Simulation summary

Formula & Space group & System & Method & Remark & Result & observed \\
\hline
RhGe (rhodium germanide) & Pnma, no. 62 & (011) facet & DFT (r2SCAN) & - & electron work function 4.6 eV & - \\
MnCrF₅ (manganese chromium fluoride) & C2/c, no. 15 & - & r2SCAN+U & not an altermagnet & transport spin polarization for the optimal current direction 0.00 %; maximal altermagnetic spin-splitting energy 0.00 eV; avg. altermagnetic splitting ΔE_avg 0.000 eV & - \\
chondrodite (Mg₅Si₂O₈F₂) & - & - & r2SCAN+rVV10 & - & crystal density 3.24 g/cc; energy relative to the most stable decomposition products -3 meV/atom; cohesive energy (E_coh) 5.81 eV atom⁻¹ & density = 3.136 g/cm³ (chondrodite, 298 K, X-ray diffraction) \\
AlCdAsS & R3m, no. 160 & - & r2SCAN+rVV10 & - & calculated lowest direct bandgap 1.75 eV & - \\
Na4VO4 & P-1 & (100) surface & DFT (r2SCAN) & - & surface energy σ 0.6 J/m2 & - \\
Pb₉TiO₁₁ (lead titanium oxide) & P4, no. 75 & - & r2SCAN+rVV10 & - & average volume per atom 18 A^3/atom & - \\
MgIn₂C₂ (magnesium indium carbide) & P3̄m1, no. 164 & - & AFQMC on the volume (with the RPA's size correction) & - & AFQMC bulk modulus 99.5 GPa; V_AFQMC 15.17 A^3/atom; auxiliary-field quantum Monte Carlo correction to the volume -0.6 % & - \\
BiScO₄ (bismuth scandium oxide) & P2/c, no. 13 & - & DFT (r2SCAN) & the crystal is unstable & decomposition energy per O₂ released -0.49 eV per molecule & - \\
Rh₂InTe (rhodium indium telluride) & P2₁/c, no. 14 & - & G0W0@HSE06 with spin-orbit coupling & - & G0W0 class margin 0.01 eV & - \\
AlSr₃O₄F & I4/mcm, no. 140 & - & DFT (r2SCAN) & - & K0 100 GPa & - \\
BaSi6N8 & Imm2 & - & DFT (r2SCAN) & - & heat of formation -1.3 eV atom⁻¹ & - \\
layered lithium cobalt oxide & - & - & the RPA on formation and cohesion (on r2SCAN's orbitals) & from ferromagnetic hcp Co & RPA formation energy -1.691 eV atom⁻¹ & formation enthalpy = -678.1 kJ/mol, or -1.757 eV/atom (powder, 298 K, high-temperature oxide melt drop solution calorimetry) \\
BiTiRuO6 & P312 & - & hybrid DFT (HSE06) & - & calculated lowest direct bandgap 1.67 eV & - \\
Sr₆ScAlB₆O₁₈ & R3̄, no. 148 & - & DFT (r2SCAN) & - & net spin moment 0.0 μB/atom & - \\
Ga₂Ag₂Se₃S & C2, no. 5 & - & hybrid DFT (HSE06) & - & calculated lowest direct bandgap 1.59 eV; crystal density 5.35 g/cc; energy relative to the most stable decomposition products 3 meV/atom & - \\
PtTe2 & P-3m1 & - & r2SCAN+rVV10 & - & crystal density 9.97 g/cc; energy relative to the most stable decomposition products -80 meV/atom; cohesive energy (E_coh) 4.14 eV atom⁻¹; Fermi-level density of states 0.40 per eV per atom & density = 10.16 g/cm³ (moncheite) \\
NbB (niobium monoboride) & Fmmm, no. 69 & no spin & DFT (r2SCAN) & - & average volume per atom 12 A^3/atom & NbB (Cmcm): volume = 11.39 Å³/atom (diffraction) \\
intermetallic Pd₂PtCu & Cmmm, no. 65 & - & DFT (r2SCAN) & - & average volume per atom 14 A^3/atom & - \\
intermetallic ZrFeAl & Amm2, no. 38 & - & DFT (r2SCAN) & the magnetic order is undecided & net spin moment 0.2 μB/atom & - \\
HgCd2Te3 & Cc & - & hybrid DFT (HSE06) & - & net spin moment 0.0 μB/atom & - \\
hcp manganese & - & no spin & DFT (r2SCAN) & - & average volume per atom 10 A^3/atom & Mn (I-43m): volume = 12.21 Å³/atom (298 K, diffraction) \\
SbAs₃Te₆ & P2₁/m, no. 11 & - & r2SCAN+rVV10 & - & shear modulus G 9 GPa; E-modulus 23 GPa & - \\
Ca₂CoRu₃B₄ (calcium cobalt ruthenium boride) & P4̄m2, no. 115 & - & DFT (r2SCAN) & - & crystal density 5.44 g/cc; energy relative to the most stable decomposition products 27 meV/atom; cohesive energy (E_coh) 5.62 eV atom⁻¹; Fermi-level density of states 0.34 per eV per atom & - \\
PrRhGe3 & I4mm & - & DFT (r2SCAN) & - & heat of formation -0.7 eV atom⁻¹ & - \\
Sc3OsC4 & Immm & - & the RPA on formation and cohesion (on r2SCAN's orbitals) & - & RPA cohesive energy 6.64 eV atom⁻¹; RPA formation energy -0.531 eV atom⁻¹ & - \\
CsGdS₄ (cesium gadolinium sulfide) & P4/nbm, no. 125 & - & DFT (r2SCAN) & - & heat of formation -1.4 eV atom⁻¹ & - \\
intermetallic ErNiRu & Imma, no. 74 & - & PBEsol+DMFT at 600 K with a fixed double counting & 4f levels left out & minimum of the magnetic-ion character at the VBM and at the CBM (DMFT, 0 if gapless or if the gap is set by a wide band) 0.00 % & - \\
rock-salt magnesium oxide & - & - & diffusion Monte Carlo on cohesion (with LDA's fixed nodes) & - & diffusion Monte Carlo cohesive energy 5.13 eV atom⁻¹ & cohesive energy = 1000 kJ/mol (enthalpy of atomization) \\
Sr₃Mn₂O₇ (strontium manganese oxide) & I4/mmm, no. 139 & double counting: following, bands: pbesol, kelvin: 600 & PBEsol+DMFT at 600 K, paramagnetic & - & gap in the paramagnetic DMFT spectral function 1.1 eV; largest persistent on-site moment along one axis in the paramagnetic DMFT solution 2.93 μ_B; largest DMFT instantaneous local moment m_inst along the spin quantisation axis 3.14 μ_B & - \\
intermetallic CaMgPd & Pnma, no. 62 & (210) facet & DFT (r2SCAN) & - & surface energy σ 0.8 J/m2 & - \\
SnNbSe₂ (tin niobium selenide) & P6̄m2, no. 187 & - & DFT (r2SCAN) & - & average volume per atom 24 A^3/atom & - \\
intermetallic Nb₃Al₂ & P4/mbm, no. 127 & (110) facet & DFT (r2SCAN) & - & electron work function 3.6 eV & - \\